First-principles data

Ge [Cmcm, No. 63] was studied in LDA, where its cell volume per atom equals 21.8 Å^3/atom. As measured, Ge (Fd-3m) has a volume of 22.63 Å³/atom (diffraction). Within LDA, O2Ti [P3221, No. 154] is found to have a cell volume per atom of 19.1 Å^3/atom. As measured, O2Ti (P42/mnm) has a volume of 10.38 Å³/atom (diffraction).